[HSE] (0001)-oriented cadmium oxide surface [P6_3/m, #176], 3.7 Å slab: E_surf = 0.60 J m-2 [measured: CdO (Fm-3m): mean surface energy 0.5 J/m² (rough surface enthalpy from heat of dissolution of powder, heat of solution calorimetry)]
[r²SCAN] Ti2TaZn6 [P6/mmm], (10-10) surface, 18.9 Å film: E_surf = 1.79 J m-2
[BLYP] Rh7In [Fm-3m, #225], neutral vacant In site (Va_In), 32-atom supercell: DOS within ~0.4 eV of EF = 1.206 states/eV per atom
[r²SCAN] vanadyl phosphate, isolated sheet: calculated maximum bandgap in the neighbourhood of the Fermi energy = 1.972 eV, calculated energy of the lowest unoccupied state relative to the highest occupied state = 1.972 eV
[rev-vdW-DF2] PtSiS3 [C2/m]: calculated Eg = 1.44 eV
[HLE16] (010)-oriented RbAgH2Br4 surface [I222, #23], 12.1 Å slab: electron affinity (EA) = 2.89 eV
[r2SCAN+D3(BJ)] BaH5O3Br [P4/nmm, #129], Te atom occupying a Br lattice site (Te_Br), 1 out of 4 (remark: doubtful): maximum site-projected spin moment = 0.729 μ_B
[N12] RuNi2Pt2Pd [I-4m2, #119]: net spin moment = 0.00 μ_B/atom
[DFT-LDA] Pt2ZnAu [C2/c] (remark: doubtful: it includes the strain energy of another functional's geometry): heat of formation = -0.19 eV per atom
[GGA-PBEsol] PbSbO2I [P2_1/m, #11]: calculated Eg = 2.12 eV [measured: PbSbO2I (alloy, I4/mmm): band gap 2.48 eV (UV/Vis diffuse reflectance)]
[WC] MgHgTe2 [Pmn2_1, #31]: volume per atom = 33.7 Å^3/atom
[GGA-PBEsol] Ta4NbMoC3 [P3m1, #156]: DOS within ~0.4 eV of EF = 0.345 states/eV per atom
[GGA-PBEsol] (100)-oriented CaZn2AlSi surface [I-4m2, #119], 4.0 Å slab (remark: doubtful): DOS within ~0.2 eV of EF = 0.672 states/eV per atom
[r²SCAN] (10-10)-oriented Y3Rh2Au3 surface [P-62m, #189], 6.2 Å slab: DOS within ~0.2 eV of EF = 0.512 states/eV per atom
[GGA-PBEsol] Sr5Tl3 [Fmmm, #69], Cd atom occupying a Tl lattice site (Cd_Tl) (10-fold site), 1 out of 12: DOS within ~0.4 eV of EF = 1.089 states/eV per atom
[BEEF-vdW] chalcopyrite zinc tin phosphide [I-42d, #122], Sc atom occupying a Zn lattice site (Sc_Zn), 1 out of 10 (remark: doubtful: it includes the strain energy of another functional's geometry): ΔE_sub = -0.29 eV
[GGA-PBEsol] Ti6GaN, (11-20) slab, ~12 Å thick, indexed on the ordered crystal's axes: DOS within ~0.2 eV of EF = 1.220 states/eV per atom
[HSEsol] AuAg4Sn, (010) slab, ~9 Å thick, indexed on the ordered crystal's axes, outermost Sn replaced by In: electron work function = 4.15 eV
[r²SCAN] MnPd14Ag [P4/mmm]: DOS within ~0.4 eV of EF = 1.149 states/eV per atom, spin polarisation in the vicinity of the Fermi level = -19.75 %, maximum site-projected spin moment = 4.303 μ_B
[r²SCAN] Zr2PbC MAX phase, neutral vacant C site (Va_C), 32-atom supercell, referenced to the pure elements: defect formation energy = 3.40 eV
[WC] (100)-oriented La3CoBi surface [I4/mcm, #140], 14.9 Å slab: electron work function = 1.25 eV
[PBEsol+DMFT] (10-10)-oriented Ti2NiAl3 surface [P6_3/mmc, #194], 4.4 Å slab: largest long-lived d-shell local moment in the paramagnetic state = 0.518 μ_B, largest equal-time local magnetic moment of any d shell = 1.717 μ_B, quasiparticle mass enhancement 1/Z = 1.431
[r²SCAN] (100)-oriented Rb2RuCl4Br2 surface [I4/mmm, #139], 14.2 Å slab: net spin moment = 0.22 μ_B/atom
[TASK] Ir2AgZn9 [P4/mmm, #123]: DOS within ~0.4 eV of EF = 0.259 states/eV per atom